Crystal	Space group	System	Method	Result	measured
lithium molybdenum chromium oxide Li₄MoCrO₈	Amm2	magnesium atom occupying a lithium lattice site (site 1 of 3), 1 in 8	DFT (PBEsol)	cell length a 6.323 Å; lattice parameter b 5.845 Å; cell parameter along the c axis 8.556 Å; average bond length at the dopant site (4 nearest neighbors) 2.014 Å; relative change in mean atomic volume 1.349 %	-
Na2Au	I4/mcm	-	DFT (PBE)	cell length a 7.374 Å; cell parameter along the c axis 5.670 Å; ρ 5.235 g/cc; average nearest-neighbor distance 2.996 Å; min. internuclear distance 2.835 Å	a = 7.402, c = 5.511 Å (Fe2B type)
ordered Hf₀.₅Zr₀.₅SiSe₀.₇₅S₀.₂₅	Cm	gallium atom occupying a silicon lattice site, 1 in 16	DFT (PBE)	cell length a 7.216 Å; lattice parameter b 7.222 Å; cell parameter along the c axis 9.108 Å; average bond length at the dopant site (8 nearest neighbors) 2.706 Å; relative change in mean atomic volume 0.305 %	-
4H-SnS2	P63mc	Cl substituting for S (site 2 of 2), 6.25% Cl	PBE+D3(BJ)	cell length a 3.686 Å; cell parameter along the c axis 11.63 Å; average bond length at the dopant site (3 nearest neighbors) 2.753 Å; relative change in mean atomic volume 0.996 %	-
intermetallic CoAl₆	I4/mmm	copper atom occupying a cobalt lattice site, 1 in 5	DFT (PBEsol)	cell length a 2.797 Å; cell parameter along the c axis 26.61 Å; average bond length at the dopant site (8 nearest neighbors) 2.510 Å; relative change in mean atomic volume 0.692 %	-
TiHf2NbO8	Pmmm	-	DFT (PBEsol)	cell length a 3.121 Å; lattice parameter b 6.735 Å; cell parameter along the c axis 6.758 Å; ρ 7.315 g/cc; average nearest-neighbor distance 2.024 Å; average distance between Hf and its 6 nearest neighbours 2.063 Å	-
titanium sulfide Ti₅S₈	C2/m	chlorine atom occupying a sulfur lattice site (site 2 of 3), 1 in 16	DFT (PBEsol)	cell length a 11.48 Å; lattice parameter b 6.757 Å; cell parameter along the c axis 8.121 Å; average bond length at the dopant site (4 nearest neighbors) 2.557 Å; relative change in mean atomic volume 0.631 %	-
NbZrCN	P4/mmm	-	DFT (PBEsol)	cell length a 3.176 Å; cell parameter along the c axis 4.533 Å	-
scandium aluminum nitride Sc₅AlN₆	C2/m	-	DFT (PBEsol)	cell length a 13.61 Å; lattice parameter b 3.119 Å; cell parameter along the c axis 6.226 Å; ρ 4.335 g/cc; average nearest-neighbor distance 2.174 Å; conventional-cell β 103.2 deg	-
hafnium tantalum molybdenum carbide HfTa₂Mo₃C₆	Pm	-	DFT (PBEsol)	cell length a 5.408 Å; lattice parameter b 3.119 Å; cell parameter along the c axis 7.650 Å; ρ 11.59 g/cc; average nearest-neighbor distance 2.168 Å; conventional-cell β 90.43 deg	-
ordered PbZr₀.₅Ti₀.₅O₃	P4mm	-	DFT (PBEsol)	cell length a 5.629 Å; cell parameter along the c axis 4.272 Å; ρ 7.966 g/cc; average nearest-neighbor distance 2.035 Å; average distance between Pb and its 8 nearest neighbours 2.689 Å	-
MoSTe	P63mc	-	PBE+D3(BJ)	cell length a 3.317 Å; cell parameter along the c axis 12.76 Å; ρ 6.980 g/cc; average nearest-neighbor distance 2.515 Å; mean interlayer d-spacing 6.382 Å	-
nickel silicide NiSi	Pmmn	-	DFT (PBEsol)	cell length a 2.966 Å; lattice parameter b 3.253 Å; cell parameter along the c axis 4.686 Å; ρ 6.374 g/cc; average nearest-neighbor distance 2.340 Å; min. internuclear distance 2.340 Å	a = 3.021 Å (synchrotron powder XRD, on the paper's own axes); NiSi (B31 (MnP type), Pnma): density = 5.86 g/cm³
scandium oxide Sc₂O₃	P3̄m1	nitrogen atom occupying an oxygen lattice site (6-fold site), 16.7% N	DFT (PBEsol)	cell length a 3.359 Å; cell parameter along the c axis 5.584 Å; average bond length at the dopant site (6 nearest neighbors) 2.386 Å; relative change in mean atomic volume 1.301 %	-
Ga₃PAsSb	P3m1	selenium atom occupying an antimony lattice site, 1 in 4	DFT (PBE)	cell length a 4.116 Å; cell parameter along the c axis 10.08 Å; average bond length at the dopant site (4 nearest neighbors) 2.605 Å; relative change in mean atomic volume -0.614 %	-
Pb	-	slab model of the (001) surface, about 7 Å thick	DFT (PBEsol)	cell length a 3.488 Å; average nearest-neighbor distance 3.454 Å; separation of the outermost nuclei along the surface normal 4.836 Å	-
ordered Cr₂Ga₀.₅Al₀.₅C	P6̄m2	phosphorus atom occupying a carbon lattice site, 25% P	DFT (PBE)	cell length a 2.860 Å; cell parameter along the c axis 13.13 Å; average bond length at the dopant site (6 nearest neighbors) 2.340 Å; relative change in mean atomic volume 4.651 %	-
ordered Hg₀.₅Zn₀.₅S	P3m1	aluminum atom occupying a mercury lattice site (site 3 of 3), 1 in 9	DFT (PBEsol)	cell length a 3.923 Å; cell parameter along the c axis 19.80 Å; average bond length at the dopant site (4 nearest neighbors) 2.268 Å; relative change in mean atomic volume -1.041 %	-
hafnium tungsten nitride HfWN	P31m	carbon atom occupying a nitrogen lattice site (site 1 of 2), 11.1% C	DFT-LDA	cell length a 5.248 Å; cell parameter along the c axis 4.932 Å; average bond length at the dopant site (6 nearest neighbors) 2.156 Å; relative change in mean atomic volume 0.328 %	-
In₂SnSiO₇	Cm	-	DFT (PBEsol)	cell length a 6.563 Å; lattice parameter b 8.876 Å; cell parameter along the c axis 5.124 Å; ρ 5.531 g/cc; average nearest-neighbor distance 1.835 Å; average distance between Sn and its 4 nearest neighbours 1.968 Å	-
InBP₂	P3m1	-	DFT (PBE)	cell length a 3.653 Å; cell parameter along the c axis 6.357 Å	-
cesium lead oxide Cs₂PbO₃	Cmc2₁	antimony atom occupying a lead lattice site, 1 in 6	DFT (PBEsol)	cell length a 11.35 Å; lattice parameter b 7.709 Å; cell parameter along the c axis 6.097 Å; average bond length at the dopant site (5 nearest neighbors) 1.987 Å; relative change in mean atomic volume 0.257 %	-
SnZrS₂Se₂	P3m1	niobium atom occupying a tin lattice site, 1 in 4	r2SCAN+D3(BJ)	cell length a 3.740 Å; cell parameter along the c axis 12.03 Å; average bond length at the dopant site (6 nearest neighbors) 2.563 Å; relative change in mean atomic volume -0.229 %	-
H₂MnO₂	C2/m	cobalt atom occupying a manganese lattice site, 1 in 6	rev-vdW-DF2	cell length a 5.692 Å; lattice parameter b 3.281 Å; cell parameter along the c axis 4.601 Å; average bond length at the dopant site (6 nearest neighbors) 2.134 Å; relative change in mean atomic volume -2.113 %	-
aluminum nitride AlN	-	germanium atom occupying an aluminum lattice site in a sheet, 1 in 16	DFT-LDA	cell length a 3.102 Å; separation of the outermost nuclei along the surface normal 0.000 Å; average bond length at the dopant site (3 nearest neighbors) 1.787 Å; relative change in area per atom 0.280 %	-
TaIrSi2	Pmn21	-	DFT (PBE)	cell length a 4.119 Å; lattice parameter b 5.598 Å; cell parameter along the c axis 5.029 Å; ρ 12.30 g/cc; average nearest-neighbor distance 2.541 Å; min. internuclear distance 2.515 Å	-
NaLiNb2O6	R3	Zn substituting for Li, 1 in 4	DFT (PBEsol)	cell length a 5.333 Å; cell parameter along the c axis 13.76 Å; average bond length at the dopant site (6 nearest neighbors) 2.194 Å; relative change in mean atomic volume -0.355 %	-
zinc blende Si₀.₅Ge₀.₅	-	phosphorus atom occupying a germanium lattice site, 1 in 16	DFT (PBE)	cell length a 5.575 Å; average bond length at the dopant site (4 nearest neighbors) 2.360 Å; relative change in mean atomic volume -1.200 %	-
yttrium scandium indium nitride Y₂Sc₂InN₅	C2/m	-	DFT (PBEsol)	cell length a 10.99 Å; lattice parameter b 3.318 Å; cell parameter along the c axis 8.052 Å; ρ 5.910 g/cc; average nearest-neighbor distance 2.272 Å; conventional-cell β 120.0 deg	-
InVO₄-III	-	-	DFT (PBEsol)	cell length a 5.745 Å; lattice parameter b 8.547 Å; cell parameter along the c axis 6.648 Å; ρ 4.675 g/cc; average nearest-neighbor distance 1.780 Å; average distance between V and its 4 nearest neighbours 1.720 Å	a = 5.733, b = 8.501, c = 6.559 Å (powder XRD, on the paper's own axes); InVO4 (phase not stated): density = 4.61 g/cm³ (crystalline phase)
intermetallic LaY	R3m	-	DFT (PBE)	cell length a 3.686 Å; cell parameter along the c axis 53.17 Å; ρ 5.443 g/cc; average nearest-neighbor distance 3.601 Å; min. internuclear distance 3.541 Å	-
WGeSi	Cmcm	-	DFT (PBE)	cell length a 4.654 Å; lattice parameter b 8.073 Å; cell parameter along the c axis 4.647 Å; ρ 10.82 g/cc; average nearest-neighbor distance 2.651 Å; min. internuclear distance 2.651 Å	-